Computed values

With revPBE, we obtain for rock-salt europium(II) selenide a net spin moment of 3.50 Bohr magnetons per atom. In experiments on it, the saturation moment per atom is 3.5 μB.
Calculations on GaNb4S8 (F-43m, no. 216) with AM05 yield an average volume per atom of 18.9 Å^3/atom. In the lab, it shows a volume of 19.15 Å³/atom (50 K, diffraction).
With rev-vdW-DF2, we obtain for AuCu3-type YbIn3 a sound velocity, longitudinal of 3.10 km/s, a transverse acoustic velocity of 1.81 km/s and a θ_D of 205 K.
Calculations on Zr2Ag (I4/mmm, no. 139) with optB86b-vdW yield a cell length a of 3.232 angstrom and a c-axis lattice parameter of 12.020 angstrom. In the lab, it shows a = 3.246, c = 12.004 Å (X-ray powder diffraction).
With HSE06 hybrid DFT, we obtain for Cs2ZnGe3Te8 (P212121, no. 19) (cell and ions relaxed in r2SCAN+rVV10) a theoretical VBM–CBM gap of 1.16 eV. In the lab, it shows a band gap of 1.07 eV (orthorhombic).
With optB88-vdW, we obtain for alpha-Sn (Fd-3m) (remark: the same as without the splitting, since it has no polar mode) a maximum phonon frequency at Γ with the non-analytical term correction of 173 cm^-1. In the lab, it shows a zone-centre LO phonon of 200 cm⁻¹ (298 K, semiconducting form).
With BLYP, we obtain for corundum-type chromic oxide (remark: the highest polar mode's) an ω_TO(Γ) of 562 cm^-1.
Calculations on rock-salt calcium sulphide (Fm-3m, no. 225) with RPBE (remark: without LO-TO splitting) yield a highest optical phonon frequency at Γ of 199 cm^-1. In experiments on it, the highest zone-centre phonon is 229 cm⁻¹ (single crystal, infrared reflection).
Calculations on Pb4FeSb6S14 (P21/c) with r²SCAN0 yield a C33 of 50.5 GPa, a C44 of 20.8 GPa and a C66 of 10.5 GPa.
With PBE0, we obtain for bismuth telluride iodide (P3m1, no. 156) a maximum phonon frequency at Γ with the non-analytical term correction of 157 cm^-1.
With revPBE, we obtain for c-zirconium(IV) nitride a theoretical smallest direct gap of 0.71 eV. When it is measured, the band gap is 1.6 eV (cubic (c-Zr3N4)).
Calculations on Ti5Ge3 (P63/mcm, no. 193) with r2SCAN meta-GGA yield a cohesive energy per atom of 5.13 eV/atom.
Calculations on ferrous bromide (P-3m1, no. 164) with DFT-LDA yield an average volume per atom of 22.0 Å^3/atom. Experiment gives it a volume of 25.63 Å³/atom (293 K, diffraction).
With rev-vdW-DF2, we obtain for argyrodite-type Ag7AsS6 a formation energy per atom of -0.08 eV/atom. In the lab, it shows a formation enthalpy of -201 kJ/mol (by electromotive force measurements).
Calculations on rutile nickel difluoride (P42/mnm, no. 136) with revPBE+D3 (remark: D3 may have made this false) yield a theoretical VBM–CBM gap of 1.44 eV. In the lab, it shows a band gap of 9.0 eV.
Calculations on Sc5Pb3 (P63/mcm, no. 193) with r²SCAN+rVV10 yield an average volume per atom of 24.0 Å^3/atom. Experiment gives it a volume of 23.90 Å³/atom (diffraction).
With LAK, we obtain for Zr2InC MAX phase (P63/mmc, no. 194) a C33 of 223 GPa, a C44 of 76.1 GPa and a C66 of 97.1 GPa.
Calculations on CsCeCdSe3 (Cmcm, no. 63) with optB86b-vdW yield a formation energy per atom of -1.35 eV/atom.
Calculations on vanadium aluminum carbide MAX phase with AM05 yield a sound velocity, longitudinal of 8.65 km/s, a transverse acoustic velocity of 5.35 km/s and a θ_D of 773 K. Measurements on it find a longitudinal speed of sound of 7.989 km/s (polycrystal, ultrasonic speeds of sound), a transverse speed of sound of 4.91 km/s (by ultrasonic pulse echo, on a polycrystal) and a Debye temperature of 658 K (polycrystal, calorimetric, low-temperature heat capacity).
Calculations on monoclinic KYbW with LAK yield a formation energy per atom of -2.76 eV/atom.
Calculations on hexagonal CrH (P63/mmc) with HSE06 hybrid DFT yield an average volume per atom of 8.8 Å^3/atom.
Calculations on LaV2Al20 (Fd-3m) with HSE06 hybrid DFT yield a cell length a of 14.514 angstrom. Measurements on LaV2Al20 (Fd-3m) find a = 14.622 Å (diffraction).
Calculations on neodymium orthoferrite perovskite with vdW-DF3-opt2 yield a formation energy per atom of -2.58 eV/atom. Experiment gives it a formation enthalpy of -1360 kJ/mol, or -2.819 eV/atom (compiled experimental thermochemistry).
Calculations on calcium magnesium silicide (Pnma, no. 62) with PBE0 yield a formation energy per atom of -0.48 eV/atom.
With MS2, we obtain for ZnSc2S4 (Fd-3m) an average volume per atom of 20.6 Å^3/atom.
With r2SCAN meta-GGA, we obtain for γ-tin(IV) nitride a cell length a of 9.037 angstrom. In the lab, it shows a = 9.037 Å (powder, neutron diffraction).
With optB88-vdW, we obtain for ScNi (Pm-3m, no. 221) an average volume per atom of 15.6 Å^3/atom. As measured, it has a volume of 15.94 Å³/atom (diffraction).
With B3LYP, we obtain for chalcopyrite copper indium telluride a θ_D of 201 K. Experiment gives CuInTe2 (I-42d) a Debye temperature of 195 K (chalcopyrite, calorimetric, 0 K value, low-temperature specific heat).
Calculations on PtPb (P63/mmc) with optB88-vdW yield a formation energy per atom of -0.23 eV/atom. Measurements on it find a formation enthalpy of -69.39 kJ/mol (high-temperature direct synthesis calorimetry).
With HSE06 hybrid DFT, we obtain for delta-yttrium sesquisulfide (r²SCAN-relaxed geometry) a theoretical VBM–CBM gap of 2.39 eV. When Y2S3 (P21/m) is measured, the band gap is 2.58 eV (monoclinic).
Calculations on orthorhombic perovskite strontium plumbate with HSE06+D3 yield a theoretical smallest direct gap of 1.56 eV. In experiments on SrPbO3 (Pnma), the band gap is 1.76 eV (optical).
With MS2, we obtain for LiH (Fm-3m) (remark: without LO-TO splitting) a highest optical phonon frequency at Γ of 631 cm^-1. Experimentally, it has a highest zone-centre phonon of 592.4 cm⁻¹.